When CaPb2Te3 [Immm] is calculated with WC, the calculated smallest direct gap is 1.345 eV. When CsLaS2 [R-3m] (-0.8% biaxial strain in the (11-20) plane) is calculated with DFT (PBEsol), the lowest optical phonon at the zone centre (negative if imaginary) is 57.03 cm⁻¹. We ran rev-vdW-DF2 on MgCdPb2O4 [Pmm2, #25] (remark: without LO-TO splitting) and found that its highest zone-center phonon is 520 cm-1. When Na2LiAu3C6 [R32, #155] is calculated with LAK, the hole mass (harmonic mean over directions) is 0.879 m_e and the median energy of the optical transitions is 5.203 eV. When NbCo3Al2 [P4/mmm, #123] is calculated with DFT (r2SCAN), the bulk modulus is 207 GPa. When Nb6GaPb [Pm-3, #200] is calculated with SevenNet-0 (machine-learned potential), the formation energy is -0.04 eV/atom. We ran evGW@r2SCAN on Cs2PtC6N6 [P-31m, #162] and found that its calculated band gap is 10.36 eV. When PdNiSn [P4/nmm, #129] is calculated with DFT (LDA), the volume is 15.2 Å³/atom. When scheelite-type ScVO4 [I41/a] (-1.6% uniaxial strain along [110]) is calculated with hybrid DFT (HSE06), the calculated band gap is 3.95 eV. Measurements on unstrained ScVO4 (I41/amd) find an optical gap of 3.49 eV (77 K, lowest band of the luminescence excitation spectrum). When SeS2 [Pa-3, #205] is calculated with SCAN, the density of states within about 0.4 eV of the Fermi level is 0.335 states/eV per atom. When Zr5SSe9 [P3m1, #156] (-3% biaxial strain in the (0001) plane) is calculated with HSEsol, the calculated smallest direct gap is 1.512 eV. When Cu2CoI4 [Fmm2] is calculated with hybrid DFT (HSE06), the calculated band gap is 2.33 eV. We ran DFT (r2SCAN) on ZrTi5S8 [Cmmm, #65] and found that its longest distance from Ti to its first shell of neighbours is 2.505 Å. When Ca2ScO3F [P4/nmm, #129] is calculated with DFT (PBEsol), the volume is 13.6 Å³/atom. We ran DFT (r2SCAN) on Ti5TaSb2 [P-4m2, #115] (+1% uniaxial strain along [001]) and found that its calculated band gap is 0.00 eV. When Na2MgZrSeS3 [C2/m, #12] (C2/m order with 50% unlike pairs) is calculated with DFT (PBEsol), the hole mass (harmonic mean over directions) is 0.547 m_e and the energy relative to the Pm order is -4.841 meV/atom. We ran DFT (PBEsol) on Ru2PO5 [I41/amd] and found that its formation energy is -1.30 eV/atom. When TiN [F-43m] is calculated with SCAN+rVV10, the formation energy is -1.72 eV/atom. Experimentally, TiN (face-centred cubic, Fm-3m) has a formation enthalpy of -80.5 kcal/mol. We ran DFT (PBEsol) on Pd2CuSn [Pmma, #51] and found that its volume is 15.1 Å³/atom. We ran r2SCAN+rVV10 on Mn2RhN [P-6m2] (remark: doubtful: it includes the strain energy of another functional's geometry) and found that its formation energy is -0.12 eV/atom. We ran r2SCAN+D3(BJ) on C8H18N2O4 [C2/m, #12] (at 3 GPa) and found that its lowest optical phonon at the zone centre (negative if imaginary) is -80.69 cm⁻¹. When MgCeRu2P2 [P-3m1, #164] is calculated with DFT (LDA), the volume is 15.7 Å³/atom. We ran GLLB-SC on Si2C3 [C2/m] (-1% uniaxial strain along [100]) and found that its hole mass (harmonic mean over directions) is 0.450 m_e. When RbRhS2 [R-3m, #166] is calculated with hybrid DFT (HSE06), the calculated band gap is 2.11 eV. When YGa2 [P6/mmm, #191] is calculated with hybrid DFT (HSE06), the calculated band gap is 0.00 eV. When it is measured, the band gap is 0 eV (C32, a metal, no gap). We ran WC on Ca3Hg2As4 [C2/m] (remark: doubtful: it includes the strain energy of another functional's geometry) and found that its formation energy is -0.74 eV/atom. When AlTa4W5 [P4/mmm, #123] is calculated with LAK, the density of states within about 0.2 eV of the Fermi level is 0.712 states/eV per atom. When LiGe2 [R-3m, #166] is calculated with SCAN+rVV10, the density of states within about 0.2 eV of the Fermi level is 0.334 states/eV per atom and the mean Fermi velocity is 7.089 10⁵ m/s. We ran SevenNet-0 (machine-learned potential) on BaCuMnSe3 [P2_1/m, #11] and found that its lowest optical phonon at the zone centre (negative if imaginary) is 38.25 cm⁻¹. We ran PET-MAD-S 1.6 (machine-learned potential) on Pb3SSe2 [P-3m1, #164] (+1.5% biaxial strain in the (0001) plane) and found that its lowest optical phonon at the zone centre (negative if imaginary) is 35.34 cm⁻¹. When AgCuIn2S4 [P1, #1] is calculated with HSEsol (remark: doubtful: it includes the strain energy of another functional's geometry), the energy relative to the I-42m order is 39.06 meV/atom. We ran DFT (r2SCAN) on orthorhombic BaTiO3 and found that its volume is 13.0 Å³/atom. In experiments on it, the volume is 12.87 Å³/atom (diffraction).